Simulation summary

crystal, symmetry, method, remark, formation energy from the elements [eV/atom], expt.
Pt2NbW, Cmmm, BEEF-vdW, -, -0.37, -
Au2ZnGa3, P42/mcm, r²SCAN, -, -0.21, -
In2SrBa2As4, C2/m, r²SCAN, -, -1.06, -
Sn3Co7, C2/m, GGA-PBEsol, -, 0.09, -
NbGa4Se8, C2/m, DFT-LDA, doubtful: it includes the strain energy of another functional's geometry, -0.49, -
Sr2AuZn, P21/m, DFT-LDA, doubtful: it includes the strain energy of another functional's geometry, -0.40, -
VHf2Se4Te2, P3m1, optPBE-vdW, doubtful: it includes the strain energy of another functional's geometry, -0.88, -
Sn3Ge5Si6, Cm, PET-MAD-S 1.6 (machine-learned potential), -, 0.09, -
Ni3CoSi2, P-6m2, r²SCAN, -, -0.42, -
Cu2MoO4, Fd-3m, RPA@r2SCAN, -, -1.22, -
BiAg3Rb2KSb, R3m, r²SCAN, -, -0.36, -
Cs3SbBr6, Fm-3m, r²SCAN, -, -1.60, -
MnCaF6, P312, HSE, -, -3.07, -
Ca2In3Cu2, C2/m, GGA-PBEsol, -, -0.30, -
PtCo, Amm2, GGA-PBEsol, -, -0.04, PtCo (P4/mmm): formation enthalpy -25 kJ/mol (thermochemical compilation)
ZrPdCoSi2, F222, OFR2, doubtful: it includes the strain energy of another functional's geometry, -0.75, -
Co7Ge, Pmm2, r²SCAN, -, -0.01, -
Hf5ZrMnMg5, Imm2, GAM, doubtful: it includes the strain energy of another functional's geometry, 0.18, -
Ga5CuRu4, P4/mmm, HSE, -, -0.41, -
GeBiTe3, P21/m, r2SCAN+rVV10, -, -0.10, -
KAg3HgC6N6, P312, WC, doubtful: it includes the strain energy of another functional's geometry, 0.41, -
Al3Cu2Pt, P-3m1, HSE, -, -0.58, -
AlIr6Ti5, Immm, r²SCAN, -, -1.00, -
Au7W, Fm-3m, GGA-PBEsol, -, 0.36, -